Calculated properties

According to GFN1-xTB (tight binding), GeBi2Te4 [R-3m] (+1.5% uniaxial strain along [1-100], other dimensions held) has a strain energy per atom of 1.610 meV/atom and a uniaxial tensile stress (negative in compression) of 1.198 GPa. According to optB88-vdW, Pb3SeTe2 [Immm] has a cell volume per atom of 34.1 Å^3/atom. According to r2SCAN+SOC, ordered In1.5Al0.5Se3 [R3] (-1.5% biaxial strain in the (0001) plane) has a strain energy per atom of 4.878 meV/atom and an average in-plane stress (tensile positive) of -2.184 GPa. According to PET-OMat-S (machine-learned potential), Al2Ni4TiSc [P4/mmm] has a c44 of 74.36 GPa, a Poisson's ratio (Voigt–Reuss–Hill average) of 0.329, a polycrystalline longitudinal sound velocity of 6.113 km/s, a transverse elastic wave velocity in the polycrystal of 3.087 km/s and a Debye temperature from elastic constants of 435.0 K. According to HSE06, Ga4PtCu3 [P4/mmm] has a computed bandgap energy of 0.00 eV. At the PET-OMAD-S (machine-learned potential) level, Ga3P2As [Pmm2] shows an isotropic average of the lattice thermal conductivity tensor at 300 K of 27.50 W/(m·K) and an average κ_L at 300 K (isotopically pure) of 28.09 W/(m·K). According to r²SCAN, orthorhombic lanthanum scandium oxide (-0.8% biaxial strain in the (001) plane) has a cell volume per atom of 13.2 Å^3/atom. When unstrained LaScO3 (Pnma) is measured, the volume is 13.31 Å³/atom (diffraction). According to PET-OMat-S (machine-learned potential), ordered MgS0.25Se0.5Te0.25 [P-4m2] (-1.6% uniaxial strain along [110]) has a cell volume per atom of 27.6 Å^3/atom. According to HSE06, MoCrNb [Imma] has a ΔE_f of 0.42 eV per atom. At the HSE06 level, Na4H2O2BrCl [Pm] (-1% uniaxial strain along [010]) shows a cell parameter a of 6.263 Å, a b lattice parameter of 3.662 Å, a c-axis lattice parameter of 7.424 Å, a ρ of 2.468 g/cm3, an avg. NN distance r_NN of 1.872 Å and a shortest O–neighbor distance in the first coordination shell of 0.961 Å. At the HISS level, Zn3V2 [P-1] shows a net magnetic moment μ of 0.44 Bohr magnetons per atom. According to OFR2, Bi2Ti3 [R-3m] has a near-Fermi-level density of states (DOS, window half-width ≈ 0.2 eV) of 0.708 states/eV per atom. According to MGGAC, SrAsH [P21/m] has an electron effective mass m* of 0.43 mₑ. According to HSE06, ordered KI0.5Br1.5 [C2/m] has a computed bandgap energy of 3.01 eV. According to r²SCAN, chalcopyrite In0.5Ga0.5P [I-42d] has a cell volume per atom of 22.8 Å^3/atom. According to GGA-PBEsol, In3Y2La [P4/mmm] (remark: without LO-TO splitting) has an ω_max(Γ) of 149 cm^-1. According to PET-MAD-S 1.6+D3(BJ) (machine-learned potential), ordered BeZn1.5Cd0.5Se0.5S1.5Te [P1] has a ΔE_f of -0.80 eV per atom. At the GGA-PBEsol level, ZrPd6In [P4/mmm] shows an incompressibility of 182 GPa. According to r2SCAN+SOC, AgLaSi [I4_1md] has a cell volume per atom of 23.8 Å^3/atom. At the r2SCAN+D3(BJ) level, NbMo3S2Se6 [P3m1] (remark: without LO-TO splitting) shows an ω_max(Γ) of 431 cm^-1. At the GGA-PBEsol level, Al5P2AsSb2 [I-4m2] shows a lowest optical phonon frequency at Γ (imaginary shown as negative) of 51.25 cm^-1. At the LDA+SOC level, SnCd [Pm-3m] shows a near-Fermi-level density of states (DOS, window half-width ≈ 0.2 eV) of 0.491 states/eV per atom. At the GGA-PBEsol level, delafossite CuScO2 [R-3m] (remark: without LO-TO splitting) shows an ω_max(Γ) of 693 cm^-1. At the r²SCAN level, PbLi2K2O4 [C2/m] shows an electron effective mass m* of 0.48 mₑ. According to HISS, Y3GeC [Pm-3m] has a cell volume per atom of 22.1 Å^3/atom. According to CHGNet 0.3.0 (machine-learned potential), SnMoW [I4/mmm] (+1% biaxial strain in the (001) plane) has a lowest optical phonon frequency at Γ (imaginary shown as negative) of 35.48 cm^-1. According to MACE-MPA-0 (machine-learned potential), TlHgAs3O6 [R3] has a cell volume per atom of 20.7 Å^3/atom. According to PET-OMAD-S (machine-learned potential), Sn2Pb3S4Se [R3m] has a cell volume per atom of 25.4 Å^3/atom. At the r²SCAN level, ordered Ta0.5Nb0.5Mo [Pm] shows a near-Fermi-level density of states (DOS, window half-width ≈ 0.2 eV) of 0.661 states/eV per atom, a mean magnitude of the group velocity on the Fermi surface of 6.043 10⁵ m/s, a direction-averaged Drude plasma frequency of 7.454 eV and a direction-averaged ρλ of 7.055 10⁻¹⁶ Ω m². At the HISS level, RbBrCl2 [R-3m] shows a computed direct gap E_g,dir of 4.741 eV, a hole conductivity effective mass (directional harmonic mean) of 2.153 mₑ, a VRH shear modulus G of 4.63 GPa, a Hill-averaged Young's modulus of 12.21 GPa, a c11 of 16.18 GPa and a c12 of 9.68 GPa. At the r²SCAN level, Au6PdLi [I4/mmm] shows a ρ of 16.16 g/cm3, an avg. NN distance r_NN of 2.810 Å, a cell parameter a of 4.014 Å, a c-axis lattice parameter of 16.52 Å and a mean bond length between the Li site and its 12 nearest neighbours of 2.813 Å. At the PET-MAD-S 1.6 (machine-learned potential) level, Ni5Ta [F-43m] (-2.4% uniaxial strain along [111]) (remark: without LO-TO splitting) shows an ω_max(Γ) of 468 cm^-1.